compound, space group, system, measured, theory, remark, result
monoclinic Ce5Hf2O12, C2/m, -, -, r²SCAN, the magnetic order is undecided, net magnetization 0.0 μ_B/atom
tetragonal In2MoO6, P42/mnm, -, -, HSE06, -, "electron complexity factor (HSE06) 1.1; minimum eigenvalue of the electron effective mass tensor at the HSE06 level 0.40 m0; HSE06 electron effective mass along the heaviest direction 1.03 m0; minimum vertical separation between the two lowest conduction bands near the CBM (HSE06) 1.26 eV; assured HSE06 conduction-band complexity factor 1.1; assured m*_DOS,e (HSE06) 0.71 m0"
tetragonal Ba2HfO4, I4/mmm, neutral hafnium monovacancy (VHf), -, r²SCAN, -, total magnetic moment difference (cell with one vacancy minus perfect cell) 0.00 μB
Zr2Co2Zn, P4/mbm, -, -, r²SCAN, -, maximum on-site magnetic moment 1.18 μB; magnetic polarization J 0.00 T; absolute value of the spin polarization at EF 0.00 %; E(lowest non-FM order) − E(FM) -11 meV per magnetic atom
monoclinic PrFeGe2O7, P21/c, -, -, r2SCAN+U, 4f levels left out, computed direct band gap 2.95 eV
delafossite AgScO2, R-3m, -, -, r²SCAN, -, D_calc 5.57 g/cm^3; decomposition energy (negative if stable) -32 meV atom⁻¹; atomization energy per atom 5.64 eV/atom
orthorhombic Ba2Ni3N2, Aea2, -, -, r²SCAN, -, shear elastic modulus 26 GPa; elastic modulus 71 GPa
cubic Li2ZnGe, F-43m, (111)-oriented surface, -, r2SCAN+rVV10, may be polar, specific surface energy 0.8 J/m²
orthorhombic Cs3Y3HgCd2Se9, Cmcm, -, -, r²SCAN, -, r2SCAN-calculated ε_inf 5.25
monoclinic Li18Ta17ReO36, Cm, -, -, r²SCAN, -, formation energy from the elements -2.5 eV/atom
hexagonal Zr6PdPb2, P-62m, -, -, r²SCAN, -, net magnetization 0.0 μ_B/atom
monoclinic Be2Sn2As3P, C2, (20-1)-oriented surface, -, r²SCAN, -, non-dissociative H2 adsorption energy with the r2SCAN functional -0.06 eV
zircon-type ScVO4, I41/amd, -, -, r2SCAN+rVV10, -, DOS effective mass of electrons mde 1.13 m0; hole density-of-states effective mass 4.11 m0; smallest splitting between the lowest and next conduction bands near the conduction band minimum 0.76 eV; smallest principal value of the conduction-band effective mass tensor 0.91 m0; largest principal value of the conduction-band effective mass tensor 1.31 m0; magnitude of the exchange splitting of the conduction band edge 0.00 eV
triclinic Ga9As8N, P1, (10-2)-oriented surface, -, r²SCAN, -, specific surface energy 0.7 J/m²
tetragonal Zn15Be16SnTe32, I-4m2, (111)-oriented surface, -, r²SCAN, -, specific surface energy 0.3 J/m²
Nb5Ir7, Pmm2, -, -, r²SCAN, -, D_calc 16.07 g/cm^3; decomposition energy (negative if stable) 96 meV atom⁻¹; atomization energy per atom 7.36 eV/atom; total DOS at the Fermi energy 0.88 per eV per atom
In2SiTe, I-42d, -, -, HSE06, -, mean atomic volume 32 Å^3/atom
monoclinic InIrO4, P21/c, (11-1)-oriented surface, -, r²SCAN, -, r2SCAN-calculated adsorption energy E_ads for H2O -0.93 eV
monoclinic Sc3AsTe3, P21/m, -, -, r²SCAN, -, bulk elastic modulus 48 GPa
hexagonal Gd3CdAlS7, P63, -, -, "an estimate of Ce³⁺'s light (r2SCAN+U ΔSCF and a learned potential's force constants, scaled to measurement)", -, estimated photon energy of 5d → 4f emission from trivalent cerium 2.67 eV
rhombohedral ordered In1.5Al0.5O3, R-3, -, -, HSE06, -, net magnetization 0.0 μ_B/atom
monoclinic Ti5MoN6, C2/m, (10-1)-oriented surface, -, r²SCAN, -, work function 2.9 eV
hexagonal Hf6FeGa2, P-62m, -, -, GGA-PBEsol, -, computed electronic band gap 0.0 eV
monoclinic LiMnO2, C2/m, -, "LiMnO2 (Pmmn): formation enthalpy -839.4 kJ/mol (powder, 300 K)", r2SCAN+U, -, formation energy from the elements -2.2 eV/atom
orthorhombic TaGe, Pnma, (101)-oriented surface, -, r²SCAN, -, work function 4.8 eV
orthorhombic YAgSe2, P212121, -, -, r2SCAN+rVV10, -, formation energy from the elements -1.4 eV/atom
EuCuGa2, Cmcm, -, -, r2SCAN+rVV10, -, formation energy from the elements -0.5 eV/atom
rhombohedral MgAl10O16, R3m, -, -, r²SCAN, -, computed electronic band gap 5.6 eV
rhombohedral YSb3Te6, R-3m, -, -, r2SCAN+rVV10, -, formation energy from the elements -0.5 eV/atom
rhombohedral MgCN2, R-3m, -, -, "derived from HSE06, and from the study of self-trapping (r2SCAN, with the carrier's self-interaction removed), with any spin-orbit correction", -, "computed conduction band minimum relative to the small hole polaron level, with any spin-orbit correction to Eg 3.74 eV"
Ga3AlSb4, P-43m, -, -, r²SCAN, -, shear elastic modulus 34 GPa; elastic modulus 84 GPa
orthorhombic La4O4S3, Amm2, (101)-oriented surface, -, r2SCAN+rVV10, -, specific surface energy 0.9 J/m²